Simulation summary

compound & symmetry & method & remark & result & measured \\
\hline
Mn$_5$GeSb$_2$ & P2$_1$/m, monoclinic & r²SCAN & the magnetic order is undecided & largest atomic magnetic moment 4.08 Bohr magnetons; magnetisation μ$_{0M}$ 0.00 T; Fermi-level spin polarization magnitude 0.0 % & - \\
KV3O5 & P1 & r2SCAN+U & - & largest atomic magnetic moment 1.46 Bohr magnetons; magnetisation μ$_{0M}$ 0.00 T; lowest energy among non-FM spin configurations, referenced to FM -44.9 meV per magnetic atom & - \\
NaMn$_4$O$_8$ & I4/m, tetragonal & r²SCAN & the magnetic order is undecided & largest atomic magnetic moment 2.85 Bohr magnetons; magnetisation μ$_{0M}$ 0.09 T; Fermi-level spin polarization magnitude 100 %; lowest energy among non-FM spin configurations, referenced to FM -16 meV per magnetic atom & - \\
VOF & Pmn2$_1$, orthorhombic & r2SCANh & - & largest atomic magnetic moment 1.51 Bohr magnetons; magnetisation μ$_{0M}$ 0.71 T; lowest energy among non-FM spin configurations, referenced to FM 3 meV per magnetic atom & - \\
Fe$_3$CrO$_6$ & Cmc2$_1$, orthorhombic & r2SCAN+U & - & largest atomic magnetic moment 3.86 Bohr magnetons; magnetisation μ$_{0M}$ 0.22 T; lowest energy among non-FM spin configurations, referenced to FM -166 meV per magnetic atom & - \\
NaMn2SbS & I41md & r2SCAN+rVV10 & - & largest atomic magnetic moment 3.91 Bohr magnetons; magnetisation μ$_{0M}$ 0.00 T; lowest energy among non-FM spin configurations, referenced to FM -412.4 meV per magnetic atom & - \\
VIBr & I41md & r2SCAN+U & - & largest atomic magnetic moment 2.63 Bohr magnetons; magnetisation μ$_{0M}$ 0.00 T; lowest energy among non-FM spin configurations, referenced to FM -2.1 meV per magnetic atom & - \\
BaFeSi2O6 & I4/m & r2SCAN+U & - & largest atomic magnetic moment 3.44 Bohr magnetons; magnetisation μ$_{0M}$ 0.00 T; lowest energy among non-FM spin configurations, referenced to FM -14 meV per magnetic atom & - \\
Y2NiSi2 & Amm2 & r²SCAN & - & largest atomic magnetic moment 0.12 Bohr magnetons; magnetisation μ$_{0M}$ 0.06 T; Fermi-level spin polarization magnitude 7 %; lowest energy among non-FM spin configurations, referenced to FM 9.4 meV per magnetic atom & - \\
Cu$_2$MnAl Heusler alloy & - & GGA-PBE & - & largest atomic magnetic moment 3.37 Bohr magnetons; magnetisation μ$_{0M}$ 0.78 T; Fermi-level spin polarization magnitude 0.0 %; lowest energy among non-FM spin configurations, referenced to FM 110 meV per magnetic atom & ordered moment 4 μB (Heusler, for Mn), saturation magnetisation 0.912 T (low temperature, T to 0 K) \\
Gd3Mg2Au5 & R-3m & r2SCAN+rVV10 & - & largest atomic magnetic moment 7.10 Bohr magnetons; magnetisation μ$_{0M}$ 0.00 T; Fermi-level spin polarization magnitude 0.0 %; lowest energy among non-FM spin configurations, referenced to FM -6 meV per magnetic atom & - \\
Fe$_2$MnSb & Cmcm, orthorhombic & r²SCAN & - & largest atomic magnetic moment 3.87 Bohr magnetons; magnetisation μ$_{0M}$ 0.00 T; Fermi-level spin polarization magnitude 0.0 %; lowest energy among non-FM spin configurations, referenced to FM -18 meV per magnetic atom & - \\
LiMnFeO$_3$ & C222$_1$, orthorhombic & HSE06 & - & largest atomic magnetic moment 3.97 Bohr magnetons; magnetisation μ$_{0M}$ 0.00 T; lowest energy among non-FM spin configurations, referenced to FM -252 meV per magnetic atom & - \\
CuF$_2$ & Pna2$_1$, orthorhombic & r²SCAN & - & largest atomic magnetic moment 0.74 Bohr magnetons; magnetisation μ$_{0M}$ 0.00 T; lowest energy among non-FM spin configurations, referenced to FM -25 meV per magnetic atom & CuF2 (monoclinic distorted rutile, P21/c): ordered moment 0.75 μB (for Cu, neutron powder diffraction) \\
GdPdSn & Pnma, orthorhombic & GGA-PBE & - & largest atomic magnetic moment 6.96 Bohr magnetons; magnetisation μ$_{0M}$ 0.00 T; Fermi-level spin polarization magnitude 0.0 %; lowest energy among non-FM spin configurations, referenced to FM -4 meV per magnetic atom & - \\
ZnFe$_2$CrO$_6$ & R3, rhombohedral & r2SCAN+U & - & largest atomic magnetic moment 3.91 Bohr magnetons; magnetisation μ$_{0M}$ 0.23 T; lowest energy among non-FM spin configurations, referenced to FM -157 meV per magnetic atom & - \\
CsRu$_2$O$_5$F & Imma, orthorhombic & r²SCAN & - & largest atomic magnetic moment 1.23 Bohr magnetons; magnetisation μ$_{0M}$ 0.00 T; Fermi-level spin polarization magnitude 47 % & - \\
Li$_3$CoNiGa$_3$ & R3m, rhombohedral & r²SCAN & - & largest atomic magnetic moment 0.94 Bohr magnetons; magnetisation μ$_{0M}$ 0.00 T; Fermi-level spin polarization magnitude 0.0 %; lowest energy among non-FM spin configurations, referenced to FM -4 meV per magnetic atom & - \\
CuCoGa$_4$S$_8$ & C2, monoclinic & r²SCAN & - & largest atomic magnetic moment 2.08 Bohr magnetons; magnetisation μ$_{0M}$ 0.08 T; Fermi-level spin polarization magnitude 82 %; lowest energy among non-FM spin configurations, referenced to FM 22 meV per magnetic atom & - \\
Mn$_5$Co$_3$Sb$_4$ & P$\bar{4}$2m, tetragonal & r²SCAN & - & largest atomic magnetic moment 3.90 Bohr magnetons; magnetisation μ$_{0M}$ 0.00 T; Fermi-level spin polarization magnitude 0.0 %; lowest energy among non-FM spin configurations, referenced to FM -47 meV per magnetic atom & - \\
Ba2MnSbO6 & I4/mmm & r²SCAN & - & largest atomic magnetic moment 3.28 Bohr magnetons; magnetisation μ$_{0M}$ 0.35 T & - \\
Tl$_2$UTcO$_6$ & Fm$\bar{3}$m, cubic & r²SCAN & - & largest atomic magnetic moment 1.56 Bohr magnetons; magnetisation μ$_{0M}$ 0.00 T; lowest energy among non-FM spin configurations, referenced to FM -52.1 meV per magnetic atom & - \\
Mg$_2$SnVO$_6$ & P1, triclinic & r2SCAN+U & the magnetic order is undecided & largest atomic magnetic moment 0.77 Bohr magnetons; magnetisation μ$_{0M}$ 0.11 T; lowest energy among non-FM spin configurations, referenced to FM 0.0 meV per magnetic atom & - \\
GdO(OH) & Pmn2$_1$, orthorhombic & r²SCAN & - & largest atomic magnetic moment 6.87 Bohr magnetons; magnetisation μ$_{0M}$ 0.00 T; lowest energy among non-FM spin configurations, referenced to FM -4 meV per magnetic atom & - \\
Co2O(PO4) & I41/amd & r2SCAN+U & the magnetic order is undecided & largest atomic magnetic moment 2.75 Bohr magnetons; magnetisation μ$_{0M}$ 0.27 T; Fermi-level spin polarization magnitude 100 %; lowest energy among non-FM spin configurations, referenced to FM -7 meV per magnetic atom & - \\
FeWCl5 & C2/m & r2SCAN+U+rVV10 & - & largest atomic magnetic moment 3.59 Bohr magnetons; magnetisation μ$_{0M}$ 0.49 T & - \\
CsHgMnCl$_5$ & Imma, orthorhombic & r2SCAN+rVV10 & - & largest atomic magnetic moment 4.35 Bohr magnetons; magnetisation μ$_{0M}$ 0.00 T; lowest energy among non-FM spin configurations, referenced to FM -44 meV per magnetic atom & - \\
NaLi$_2$MoF$_6$ & R3, rhombohedral & r²SCAN & the magnetic order is undecided & largest atomic magnetic moment 1.70 Bohr magnetons; magnetisation μ$_{0M}$ 0.30 T; lowest energy among non-FM spin configurations, referenced to FM 0.0 meV per magnetic atom & - \\
Li5Cr2H13 & C2/m & r²SCAN & - & largest atomic magnetic moment 1.53 Bohr magnetons; magnetisation μ$_{0M}$ 0.00 T; lowest energy among non-FM spin configurations, referenced to FM -2 meV per magnetic atom & - \\
MnRuBr$_6$ & R3, rhombohedral & r2SCAN+U+rVV10 & - & largest atomic magnetic moment 4.46 Bohr magnetons; magnetisation μ$_{0M}$ 0.16 T; lowest energy among non-FM spin configurations, referenced to FM 12 meV per magnetic atom & - \\
rhombohedral TiF$_3$ & - & r²SCAN & - & largest atomic magnetic moment 0.72 Bohr magnetons; magnetisation μ$_{0M}$ 0.21 T & - \\
Mn2Ni2Ga & I4mm & r²SCAN & the magnetic order is undecided & largest atomic magnetic moment 3.81 Bohr magnetons; magnetisation μ$_{0M}$ 1.63 T; Fermi-level spin polarization magnitude 31 %; lowest energy among non-FM spin configurations, referenced to FM 1.9 meV per magnetic atom & - \\